Computed values

Mg<sub>30</sub>O<sub>32</sub>SrTi (#123) was studied in r2SCAN+U, where its mean atomic volume equals 9.6 Å³ per atom.

Within DFT-r2SCAN, Ag<sub>4</sub>MgSc<sub>3</sub> (#123) is found to have a mean atomic volume of 19.5 Å³ per atom.

Within r2SCAN+rVV10, BiCa<sub>4</sub>NTe (#63) is found to have a mean atomic volume of 26.2 Å³ per atom.

Within r2SCAN+U, Ag<sub>2</sub>O<sub>8</sub>P<sub>2</sub>V (#14) is found to have a mean atomic volume of 12.6 Å³ per atom. Measurements on it find a volume of 12.59 Å³/atom (diffraction).

Hf<sub>2</sub>Se<sub>3</sub> (#9) was studied in DFT-r2SCAN, where its mean atomic volume equals 22.6 Å³ per atom.

Hf<sub>8</sub>RuTe<sub>6</sub> (#59) was studied in DFT-r2SCAN, where its mean atomic volume equals 25.3 Å³ per atom.

Bi<sub>2</sub>CaCu (#129) was studied in r2SCAN+rVV10, where its mean atomic volume equals 25.3 Å³ per atom.

Within r2SCAN+rVV10, Sn2SiSe4 (P21/c) is found to have a mean atomic volume of 28.2 Å³ per atom.

Cl<sub>6</sub>Cs<sub>2</sub>GaTl (#225) was studied in r2SCAN+rVV10, where its mean atomic volume equals 30.6 Å³ per atom.

Ga<sub>4</sub>Te<sub>3</sub> (#58) was studied in r2SCAN+rVV10, where its mean atomic volume equals 26.4 Å³ per atom.

O<sub>6</sub>PbV<sub>2</sub> (#62) was studied in DFT-r2SCAN, where its mean atomic volume equals 12.7 Å³ per atom.

Mg<sub>2</sub>Si<sub>2</sub>Sr (#139) was studied in DFT-r2SCAN, where its mean atomic volume equals 22.6 Å³ per atom.